Computed values

Formula, Space group, Case, Method, Atomic volume [A^3/atom], experiment
K2Mo2RuAs3, Amm2, -, GGA-PBE, 24.9, -
Ba₃AuO₂I₃, "R32, no. 155", -, GGA-PBE, 35.7, -
HfOsSi, "Ama2, no. 40", -, r²SCAN, 15.6, -
Sr2CrRuO6, P4/mbm, -, r²SCAN, 11.7, -
TiFeAs, "P4/nmm, no. 129", -, GGA-PBEsol, 13.4, -
Na₂CdSe₂, "Ibam, no. 72", -, r²SCAN, 26.3, -
MnO2, P2/m, -, GGA-PBE, 9.4, MnO2 (P42/mnm): volume = 9.25 Å³/atom (diffraction)
CrF₂, "P2₁/c, no. 14", -, r2SCAN+U, 13.1, volume = 12.96 Å³/atom (diffraction)
KSrCrF₆, "P6₃, no. 173", -, r2SCAN+U, 13.5, -
CaIr2In, Pmma, -, r²SCAN, 20.6, -
CsHgIn₂Sb₃, "P4₂/mmc, no. 131", -, r2SCAN+rVV10, 37.2, -
BaHoFe4O7, C2, -, r2SCAN+U, 13.7, -
Ti₂CoNi, "Fm3̄m, no. 225", spin polarization neglected, r²SCAN, 13.1, -
scheelite-type SrZnF₄, -, -, HSEsol, 14.1, volume = 14.42 Å³/atom (diffraction)
Au₂NbSe₂, "Pm, no. 6", spin polarization neglected, r²SCAN, 20.8, -
Rb₂KYBr₆, "P2₁/c, no. 14", -, r2SCAN+rVV10, 36.5, -